Q: What does DFT-r2SCAN give for beta-MoSi2 [P6222, No. 180]?
A: The magnetic moment is 0.00 μB/atom.

Q: What does DFT-r2SCAN give for Mn6NiPdN2 [P4/mmm]?
A: The magnetic moment is 0.03 μB/atom.

Q: What does r²SCANh give for Mo1 O3 Y1 [Pnma, No. 62]?
A: The magnetic moment is 0.00 μB/atom.

Task: estimate the r²SCAN+rVV10 result for euclase (BeAlSiO4(OH)).
Answer: magnetic moment 0.00 μB/atom

Q: What does DFT-r2SCAN give for La2 O3 [R-3, No. 148]?
A: The magnetic moment is 0.00 μB/atom.

Task: estimate the DFT-r2SCAN result for H7 Sr4 [P-43m, No. 215] (remark: the magnetic order is undecided).
Answer: magnetic moment 0.09 μB/atom

Task: estimate the r²SCAN+U result for O9 V4 Zn2 [P-1, No. 2].
Answer: magnetic moment 0.40 μB/atom

Task: estimate the DFT-r2SCAN result for Cu1 Fe2 Ni9 [P4/mmm, No. 123].
Answer: magnetic moment 1.03 μB/atom

Q: What does r²SCAN+U+rVV10 give for Mg1 O3 V1 [Cmcm, No. 63] (remark: the magnetic order is undecided)?
A: The magnetic moment is 0.00 μB/atom.

Q: What does DFT-r2SCAN give for LiLaNi [Cmcm]?
A: The magnetic moment is 0.00 μB/atom.

Q: What does DFT-r2SCAN give for K2 O4 Ru1 [Pnma, No. 62]?
A: The magnetic moment is 0.00 μB/atom.

Q: What does HSE06+D3 give for Al1 In1 S2 Te1 [Cmc21, No. 36]?
A: The magnetic moment is 0.00 μB/atom.

Q: What does DFT-PBEsol give for Ti2ZnN [P63/mmc]?
A: The magnetic moment is 0.00 μB/atom.

Q: What does DFT-HSE06 give for Ag1 In1 S4 Si1 [I-4, No. 82]?
A: The magnetic moment is 0.00 μB/atom.

Q: What does DFT-r2SCAN give for Mg2NiH4 [Imm2]?
A: The magnetic moment is 0.00 μB/atom.

Q: What does r²SCAN+rVV10 give for Ca1 Cd1 Te2 [I-42d, No. 122]?
A: The magnetic moment is 0.00 μB/atom.

Task: estimate the DFT-r2SCAN result for Co15 Fe2 La2 [R-3m, No. 166].
Answer: magnetic moment 1.61 μB/atom

Q: What does DFT-r2SCAN give for F2 In2 O5 Sr3 [I4/mmm, No. 139]?
A: The magnetic moment is 0.00 μB/atom.

Q: What does DFT-r2SCAN give for Co3 Ga1 [P63/mmc, No. 194]?
A: The magnetic moment is 1.25 μB/atom.

Task: estimate the vdW-DF-cx result for Hf2 Te3 [R-3, No. 148].
Answer: magnetic moment 0.00 μB/atom

Task: estimate the DFT-r2SCAN result for MnCo3 [Pmmn].
Answer: magnetic moment 2.23 μB/atom
In experiments on Co0.75Mn0.25 (alloy, Fm-3m), the saturation moment per atom is 0.5 μB (magnetisation).

Task: estimate the DFT-r2SCAN result for Ca1 La1 Pt1 [Pnma, No. 62].
Answer: magnetic moment 0.00 μB/atom

Task: estimate the r²SCANh result for Fe3 Ga1 Li4 O8 [R-3m, No. 166].
Answer: magnetic moment 0.94 μB/atom

Task: estimate the r²SCAN+rVV10 result for Bi2 Cl1 F5 [P21/m, No. 11].
Answer: magnetic moment 0.00 μB/atom

Q: What does DFT-r2SCAN give for pyrite CuS2?
A: The magnetic moment is 0.00 μB/atom.

Task: estimate the DFT-r2SCAN result for H10 Mg3 Sr2 [C2/m, No. 12].
Answer: magnetic moment 0.00 μB/atom

Task: estimate the DFT-r2SCAN result for NbAs2 [C2/m].
Answer: magnetic moment 0.00 μB/atom

Task: estimate the DFT-r2SCAN result for Be15 Cu2 Zr2 [R-3m, No. 166].
Answer: magnetic moment 0.00 μB/atom

Task: estimate the DFT-r2SCAN result for tetragonal LiMnO2 [I41/amd].
Answer: magnetic moment 0.00 μB/atom

Task: estimate the rev-vdW-DF2 result for mitrofanovite Pt3Te4 [R-3m].
Answer: magnetic moment 0.00 μB/atom

Task: estimate the r²SCAN+rVV10 result for F12 Mn1 Sb2 [P-1, No. 2] (remark: the magnetic order is undecided).
Answer: magnetic moment 0.33 μB/atom

Task: estimate the DFT-r2SCAN result for Na2Se [P63/mmc].
Answer: magnetic moment 0.00 μB/atom